Within DFT-PBEsol, CaNi4PbSi2 (P-6m2) is found to have a theoretical VBM–CBM gap of 0.00 eV.
In the lab, Pb0.5Sr0.5TiO3 (alloy) shows an optical gap of 3.55 eV (film). tetragonal SrPbTi2O6 (P4/mmm) was studied in DFT-PBEsol, where its theoretical VBM–CBM gap equals 1.48 eV.
Measurements on CeO2 (Fm-3m) find a band gap of 3.2 eV (bulk). Within DFT-PBEsol, ceria (CeO2) (Fm-3m) is found to have a theoretical VBM–CBM gap of 1.95 eV.
tetragonal Ge2SiN4 (I-42d) was studied in DFT-PBEsol, where its theoretical VBM–CBM gap equals 2.58 eV.
Within DFT (LDA), Pd3Zn3Al2 (Pmm2) (at 12 GPa) is found to have a theoretical VBM–CBM gap of 0.00 eV.
Experiment gives MoSSe (P3m1) an optical gap of 1.78 eV (film, 1 layer, 0 K, photoluminescence of the neutral exciton). hexagonal MoSSe (P-6m2) (uniaxial ε_[0001] = +1%, ε_⊥ = 0) was studied in GW (G0W0 from PBE), where its theoretical VBM–CBM gap equals 1.13 eV.
Within PBEsol+D3(BJ), trigonal Sn2S3Se (P3m1) (-0.5% isotropic strain within the (0001) plane) is found to have a theoretical VBM–CBM gap of 0.45 eV.
CuAu-ordered AlInAs2 (P-4m2) (+2.4% biaxial strain in the (001) plane) was studied in HSE06@PBE, where its theoretical VBM–CBM gap equals 1.31 eV.